DFT results

* Li2CdMn3O8 [R-3m]: PBE unit-cell edge length a 5.795 Å, c 16.57 Å, ρ_calc 4.334 g/cc, average nearest-neighbor distance 1.920 Å, minimum distance from O to its nearest neighbors 1.865 Å, longest O–X distance (X = first-shell neighbor) 1.951 Å
* SrMgOS [R3m, #160], under an applied pressure of 16 GPa: PBE unit-cell edge length a 3.499 Å, c 17.33 Å, ρ_calc 4.337 g/cc, average nearest-neighbor distance 2.377 Å, minimum distance from Sr to its nearest neighbors 2.433 Å, longest Sr–X distance (X = first-shell neighbor) 2.433 Å
* MgZnSi2O6 [Cm, #8], +1.5% (100) biaxial strain: PBEsol unit-cell edge length a 12.51 Å, b 2.942 Å, c 5.693 Å, ρ_calc 3.905 g/cc, average nearest-neighbor distance 1.715 Å, minimum distance from Mg to its nearest neighbors 2.003 Å
* TaVO5 [P21/m, #11], -0.5% [100] uniaxial strain: PBEsol unit-cell edge length a 3.878 Å, b 3.720 Å, c 12.41 Å, ρ_calc 5.787 g/cc, average nearest-neighbor distance 1.812 Å, minimum distance from Ta to its nearest neighbors 1.902 Å
* Mo4S4Se3Te [P3m1, #156], +2.25% (0001) biaxial strain: PBE+D3(BJ) unit-cell edge length a 3.309 Å, c 24.80 Å, ρ_calc 6.189 g/cc, average nearest-neighbor distance 2.477 Å, minimum distance from S to its nearest neighbors 2.417 Å, longest S–X distance (X = first-shell neighbor) 2.429 Å
* Gd2Ni12As7 [P-6, #174]: PBE+U unit-cell edge length a 9.363 Å, c 3.856 Å
* FeCoB [Fmmm, #69]: PBEsol unit-cell edge length a 4.127 Å, b 6.940 Å, c 7.135 Å, ρ_calc 8.164 g/cc, average nearest-neighbor distance 2.105 Å, minimum distance from Fe to its nearest neighbors 2.143 Å
* YSbTe4 [P-6m2], at 3 GPa: PBE unit-cell edge length a 4.200 Å, c 12.26 Å, ρ_calc 6.391 g/cc, average nearest-neighbor distance 3.042 Å, minimum distance from Te to its nearest neighbors 3.007 Å, longest Te–X distance (X = first-shell neighbor) 3.077 Å
* stishovite (silica) [P42/mnm, #136], +1.5% [110] uniaxial strain: PBEsol unit-cell edge length a 4.228 Å, c 2.673 Å, ρ_calc 4.177 g/cc, average nearest-neighbor distance 1.767 Å, minimum distance from Si to its nearest neighbors 1.762 Å, longest Si–X distance (X = first-shell neighbor) 1.847 Å; vs expt.: unstrained SiO2 (stishovite, P42/mnm): a = 4.18, c = 2.66 Å (298 K), density 4.3 g/cm³ (approximate)
* Ag2TlSe2 [I4/mmm, #139]: r2SCAN unit-cell edge length a 4.117 Å, c 14.50 Å, ρ_calc 7.812 g/cc, average nearest-neighbor distance 2.856 Å
* GeSiO4 [P21], at 2 GPa: r2SCAN unit-cell edge length a 4.776 Å, b 8.129 Å, c 5.002 Å, ρ_calc 3.196 g/cc, average nearest-neighbor distance 1.629 Å, minimum distance from Si to its nearest neighbors 1.598 Å
* Al7P2As5 [R3m, #160]: PBE unit-cell edge length a 4.007 Å, c 68.70 Å, ρ_calc 3.262 g/cc, average nearest-neighbor distance 2.437 Å, minimum distance from P to its nearest neighbors 2.387 Å, longest P–X distance (X = first-shell neighbor) 2.429 Å
* MnFeNi6 [Fm-3m]: PBEsol unit-cell edge length a 7.013 Å, ρ_calc 8.914 g/cc, average nearest-neighbor distance 2.480 Å
* NbO2 [I41/amd], at 6 GPa: PBE unit-cell edge length a 4.009 Å, c 8.695 Å, ρ_calc 5.938 g/cc, average nearest-neighbor distance 2.005 Å, minimum distance from Nb to its nearest neighbors 2.005 Å, longest Nb–X distance (X = first-shell neighbor) 2.146 Å; vs expt.: NbO2 (I41/a) at ambient pressure: density 5.9 g/cm³ (single crystal, 293 K)
* Bi2FeAlO6 [R-3], +2% biaxial strain in the (0001) plane: PBE unit-cell edge length a 5.692 Å, c 13.20 Å, ρ_calc 8.029 g/cc, average nearest-neighbor distance 2.060 Å, minimum distance from O to its nearest neighbors 1.953 Å, longest O–X distance (X = first-shell neighbor) 2.100 Å
* In2Ga2Se3Te [P3m1, #156], +0.5% (0001) biaxial strain: PBE+D3(BJ) unit-cell edge length a 3.985 Å, c 16.55 Å, ρ_calc 5.351 g/cc, average nearest-neighbor distance 2.609 Å, minimum distance from Te to its nearest neighbors 2.795 Å, longest Te–X distance (X = first-shell neighbor) 2.795 Å
* SnGeTe2 [Cm, #8]: PBEsol unit-cell edge length a 7.502 Å, b 4.289 Å, c 7.471 Å, ρ_calc 6.535 g/cc, average nearest-neighbor distance 2.918 Å, lattice parameter β (conventional cell) 109.3 deg
* PtNiSi [P63/mmc, #194], under an applied pressure of 10 GPa: PBEsol unit-cell edge length a 3.933 Å, c 5.347 Å, ρ_calc 13.07 g/cc, average nearest-neighbor distance 2.392 Å
* Na2BaSi4 [Ima2, #46]: PBE unit-cell edge length a 9.550 Å, b 18.07 Å, c 8.549 Å, ρ_calc 2.662 g/cc, average nearest-neighbor distance 2.710 Å; vs expt.: a = 9.524, b = 17.98, c = 8.57 Å (296 K, diffraction, on the paper's own axes)
* Mg3B2CrO8 [Pc]: PBE+U unit-cell edge length a 3.090 Å, b 9.450 Å, c 9.352 Å, lattice parameter β (conventional cell) 90.50 deg
* InGaO3 [R32]: PBEsol unit-cell edge length a 5.284 Å, c 13.92 Å, ρ_calc 6.886 g/cc, average nearest-neighbor distance 2.031 Å, minimum distance from O to its nearest neighbors 1.981 Å, longest O–X distance (X = first-shell neighbor) 2.091 Å
* CaCoNiAs2 [I-4m2], -2% biaxial strain in the (110) plane: PBEsol unit-cell edge length a 4.007 Å, c 9.815 Å, ρ_calc 6.490 g/cc, average nearest-neighbor distance 2.461 Å, minimum distance from Ni to its nearest neighbors 2.312 Å, longest Ni–X distance (X = first-shell neighbor) 2.312 Å
* Cs6CoZnCl10 [I-42m, #121], under an applied pressure of 4.5 GPa: PBEsol unit-cell edge length a 8.501 Å, c 13.62 Å, ρ_calc 4.305 g/cc, average nearest-neighbor distance 2.670 Å, minimum distance from Cs to its nearest neighbors 3.180 Å, longest Cs–X distance (X = first-shell neighbor) 3.469 Å
* GaAlAsSb [P3m1]: PBEsol unit-cell edge length a 4.159 Å, c 6.865 Å, ρ_calc 4.738 g/cc, average nearest-neighbor distance 2.510 Å